Task: estimate the DFT (PBEsol) result for a (0001) slab of hexagonal close-packed Ru (6.4-Å-thick slab).
Answer: work function 5.2 eV
As measured, it has a work function of 5.4 eV ((0001) face).